At the PET-OMat-S (machine-learned potential) level, Al₂B₃N₃P₂ [Cm, no. 8] (under an applied pressure of 5 GPa) shows an atomic volume of 9.9 A^3/atom.

At the revTPSS level, IrRhAl2 [P4/mmm] (+2% biaxial strain in the (001) plane) shows an atomic volume of 13.6 A^3/atom.

At the PET-OMat-S (machine-learned potential) level, Co₃GeSi₂ [Cmmm, no. 65] (+1% biaxial strain parallel to (010)) shows an atomic volume of 11.5 A^3/atom.

According to r2SCAN+rVV10, WMo₃Se₈ [Pmm2, no. 25] (+1.5% biaxial strain parallel to (010)) has an atomic volume of 21.2 A^3/atom.

In experiments on unstrained ZrO2 (P42/nmc), the volume is 11.16 Å³/atom (diffraction). According to PBE, ZrO2 [P42/nmc] (-2.4% biaxial strain in the (001) plane) has an atomic volume of 11.2 A^3/atom.

In the lab, Si3N4 (P63/m) at ambient pressure shows a volume of 10.42 Å³/atom (diffraction). At the PET-MAD-S 1.6 (machine-learned potential) level, Si₃N₄ [P6₃/m, no. 176] (optimized under 20 GPa with P63 as input) shows an atomic volume of 9.7 A^3/atom.

At the SevenNet-l3i5 (machine-learned potential) level, ScAl₃N₄ [Cm, no. 8] shows an atomic volume of 11.5 A^3/atom.

According to PBEsol, Mn3PO7 [R3m] has an atomic volume of 11.5 A^3/atom.

Experimentally, CaTe (Fm-3m) has a volume of 31.93 Å³/atom (diffraction). At the MACE-MPA-0 (machine-learned potential) level, rock-salt CaTe [Fm3̄m, no. 225] shows an atomic volume of 32.8 A^3/atom.

At the PET-OMat-S (machine-learned potential) level, Ni₂InSn [Fm3̄m, no. 225] (-1% biaxial strain parallel to (001)) shows an atomic volume of 15.7 A^3/atom.

At the PBEsol level, Ba₂InTaO₆ [P4/mmm, no. 123] (-1.5% biaxial strain parallel to (110)) shows an atomic volume of 14.0 A^3/atom.

At the PBE+D3(BJ) level, WMoTe₄ [Pm, no. 6] shows an atomic volume of 24.5 A^3/atom.

According to PET-OMat-S (machine-learned potential), Hf₃Zr₃SiC₂N₃ [Cm, no. 8] has an atomic volume of 13.4 A^3/atom.

At the PET-MAD-S 1.6 (machine-learned potential) level, Mg₂Cd₃STe₄ [Cm, no. 8] (-1.6% strain applied along the [010] axis) shows an atomic volume of 32.0 A^3/atom.

According to rSCAN, zinc-blende GaBi has an atomic volume of 32.2 A^3/atom.

When unstrained AlN (P63mc) is measured, the volume is 10.43 Å³/atom (diffraction). According to PBE, wurtzite AlN [P63mc] (-4.5% biaxial strain in the (11-20) plane) has an atomic volume of 10.0 A^3/atom.

According to PET-OMat-S (machine-learned potential), CoPd [P6̄m2, no. 187] (+1.2% strain applied along the [112̄0] axis) has an atomic volume of 13.4 A^3/atom.

At the PBE+D3 level, AlB₅N₆ [P6̄2m, no. 189] shows an atomic volume of 9.9 A^3/atom.

At the r2SCAN level, MgCdSn8Se10 [P3m1] shows an atomic volume of 32.3 A^3/atom.

According to SevenNet-0 (machine-learned potential), Al₆Se₇ [P2₁/m, no. 11] has an atomic volume of 21.4 A^3/atom.

Experimentally, InN (P63mc) has a volume of 15.39 Å³/atom (diffraction). According to PBEsol+D3, wurtzite InN [P63mc] has an atomic volume of 15.2 A^3/atom.

When Nb3Si (P42/n) is measured, the volume is 16.95 Å³/atom (diffraction). According to PBEsol, Ti3P-type Nb₃Si has an atomic volume of 16.6 A^3/atom.

At the GFN1-xTB (tight binding) level, In₄SbAs₃ [P4̄3m, no. 215] shows an atomic volume of 29.7 A^3/atom.

At the LDA level, CrPdOSe [Pm] (+1.6% uniaxial strain along [001]) shows an atomic volume of 13.5 A^3/atom.

According to PBE, Mg₃CdGe₂Si₂N₈ [P1, no. 1] has an atomic volume of 12.0 A^3/atom.

According to PBE, Sm8FeCd3 [P63mc] has an atomic volume of 28.6 A^3/atom.

At the rigid-ion Morse (force field) level, MgZnO₂ [P3m1, no. 156] (+1.5% strain applied along the [112̄0] axis) shows an atomic volume of 11.9 A^3/atom.

At the r2SCAN level, NbTaCo₄ [F4̄3m, no. 216] shows an atomic volume of 12.4 A^3/atom.

According to MACE-MPA-0 (machine-learned potential), NbMo [Cmmm, no. 65] (under an applied pressure of 16 GPa) has an atomic volume of 15.9 A^3/atom.

Experimentally, unstrained NiFe (P4/mmm) has a volume of 11.49 Å³/atom (diffraction). At the PET-OMat-S (machine-learned potential) level, NiFe [C2/m, no. 12] (-0.8% strain applied along the [001] axis) shows an atomic volume of 11.2 A^3/atom.

At the PBE+D3 level, BaSnO2S [P4/mmm] shows an atomic volume of 18.6 A^3/atom.

According to PBE, Cd₃In₂GeO₈ [Cm, no. 8] (+2.25% biaxial strain parallel to (001)) has an atomic volume of 14.2 A^3/atom.